Q: What does PET-OMat-S+D3(BJ) (machine-learned potential) give for GaS [R-3m] (-1% uniaxial strain along [0001])?
A: The κl,avg (300 K) is 19.03 W/m·K, the lattice thermal conductivity perpendicular to the c axis at 300 K is 26.73 W/m·K, the c-axis lattice thermal conductivity at 300 K is 3.636 W/m·K and the average lattice thermal conductivity of the isotopically pure crystal at 300 K is 19.88 W/m·K.
Experiment gives unstrained GaS (P63/mmc) a thermal conductivity of 10 W/(m K) (single crystal, in the basal plane, 295 K, steady-state heat flow).

Q: What does AM05 give for NiCo2FeB2 [Fmm2]?
A: The net spin moment is 0.68 Bohr magnetons per atom.

Task: estimate the GFN1-xTB (tight binding) result for MoNb6 [C2/m].
Answer: average volume per atom 18.5 Å3/atom

Task: estimate the HSE03 result for NiLaON [Pmmm].
Answer: density of states N(E) averaged over approximately EF ± 0.4 eV 0.157 states/eV per atom, largest normal-mode wavenumber at the simulation cell's Brillouin-zone center 697.3 cm^-1 and alloy formation enthalpy from the P4/mmm parent compounds LaNiO2 and LaNiN2 -41.54 meV/atom

Q: What does revTPSS give for 1T-PdSe2 [P-3m1] (+2.25% shear strain between [0001] and [1-100])?
A: The density of states N(E) averaged over approximately EF ± 0.2 eV is 0.395 states/eV per atom, the average Fermi velocity is 5.522 10⁵ m/s, the E(ε) − E(0) is 0.742 meV/atom and the shear stress component is 0.527 GPa.

Q: What does r2SCAN give for CrC [Fm-3m]?
A: The lattice parameter a is 4.138 angstrom, the theoretical density is 5.999 g/cm³, the average distance from each atom to its closest neighbor is 2.069 angstrom, the shortest Cr–X distance (X in the first shell) is 2.069 angstrom and the largest Cr–ligand distance in the first coordination shell is 2.069 angstrom.
Experiment gives CrC (Fm-3m) a = 4.03 Å (NaCl type).

Q: What does r²SCAN-L give for ordered Si0.5Ge0.1Sn0.4 [R3m] (at 4 GPa)?
A: The density of states N(E) averaged over approximately EF ± 0.2 eV is 0.020 states/eV per atom.

Q: What does PBEsol give for Ag4Rh [I4/m] (+2.4% uniaxial strain along [001])?
A: The lowest Γ-point phonon frequency excluding acoustic modes (imaginary reported as negative) is 114.8 cm^-1.

Task: estimate the PBEsol result for Al3GaPAs3 [Amm2] (+1.5% biaxial strain in the (001) plane).
Answer: average volume per atom 22.5 Å3/atom

Q: What does WC give for ZnTe [P6422] (-2.4% biaxial strain in the (11-20) plane)?
A: The average volume per atom is 24.3 Å3/atom.
In experiments on unstrained ZnTe (F-43m), the volume is 28.22 Å³/atom (diffraction).

Task: estimate the r2SCAN result for InKSe [Cmcm].
Answer: lowest Γ-point phonon frequency excluding acoustic modes (imaginary reported as negative) 52.90 cm^-1

Task: estimate the PET-MAD-S 1.6 (machine-learned potential) result for Hf2TiZr6Ag3 [Cmmm].
Answer: average volume per atom 21.2 Å3/atom

Q: What does r²SCAN+SOC give for CoTa2 [I4/mcm]?
A: The average volume per atom is 15.3 Å3/atom.
As measured, it has a volume of 15.49 Å³/atom (diffraction).

Task: estimate the PBEsol result for NbKSe3 [R-3].
Answer: lowest Γ-point phonon frequency excluding acoustic modes (imaginary reported as negative) 46.60 cm^-1

Q: What does PET-OMAD-S (machine-learned potential) give for V3Ti3C4Si2 [P3m1]?
A: The bulk modulus B is 201 GPa.

Task: estimate the r2SCAN result for SrPbHf2O6 [Imm2].
Answer: lattice parameter a 5.807 angstrom, b-axis lattice constant 8.144 angstrom, lattice parameter c 5.838 angstrom, theoretical density 8.995 g/cm³, average distance from each atom to its closest neighbor 2.172 angstrom and shortest Pb–X distance (X in the first shell) 2.596 angstrom

Task: estimate the HSE06 result for ordered In0.625Al0.375As [R3m] (on the lattice of In5Al3P8).
Answer: theoretical band gap Eg 1.44 eV

Q: What does LDA give for Pb2Pd [I4/mcm]?
A: The density of states N(E) averaged over approximately EF ± 0.2 eV is 0.503 states/eV per atom.

Q: What does HISS give for TaNb2Pt3Al6 [Cmmm] (remark: doubtful: the cell and its end members may not have kept one structure)?
A: The alloy formation enthalpy from the P4/mmm parent compounds NbPtAl2 and TaPtAl2 is 0.665 meV/atom.

Q: What does AM05 give for NiFe2W [P4/mmm]?
A: The net spin moment is 0.45 Bohr magnetons per atom.

Task: estimate the HSE06 result for Zn5Tl2S8 [I-4m2] (on the lattice of Zn5In2S8).
Answer: theoretical minimum direct energy gap 1.775 eV

Task: estimate the HSE06 result for Pd2SrSiP [I4mm].
Answer: average volume per atom 17.9 Å3/atom

Task: estimate the LDA result for Mg5S4Te [I-4m2] (-1% biaxial strain in the (001) plane).
Answer: average volume per atom 24.2 Å3/atom

Task: estimate the WC result for Cu3Se2 [R32].
Answer: theoretical band gap Eg 0.00 eV

Q: What does HSE06+BSE give for BiInO3 [R-3]?
A: The real part of the complex refractive index at 589 nm with excitonic effects is 2.632.

Q: What does vdW-DF2 give for KRbGa2F6 [P1] (remark: doubtful)?
A: The effective mass of electrons is 1.08 m_0.

Q: What does PBEsol+D3 give for ZnCaBaCs2Se4 [Cm] (+1% biaxial strain in the (010) plane)?
A: The theoretical minimum direct energy gap is 1.680 eV.

Task: estimate the HSE06+BSE result for α-MgCl2 [R-3m].
Answer: real part of the complex refractive index at 589 nm with excitonic effects 1.853
In the lab, it shows a refractive index of 1.59 (298 K).

Q: What does HSE06 give for half-Heusler SnAuMg [F-43m] (remark: doubtful: it includes the strain energy of another functional's geometry)?
A: The E_form is -0.45 eV atom⁻¹.

Q: What does LDA give for GaIn3Sc4Sr4 [I4mm]?
A: The density of states N(E) averaged over approximately EF ± 0.4 eV is 0.803 states/eV per atom.

Q: What does r2SCAN give for Pb6Se5Te [C2/m] (remark: doubtful)?
A: The direction-averaged hole mass mh (harmonic mean) is 0.135 m_0.

Task: estimate the PBEsol result for HgNiF6 [R-3].
Answer: lowest Γ-point phonon frequency excluding acoustic modes (imaginary reported as negative) 105.7 cm^-1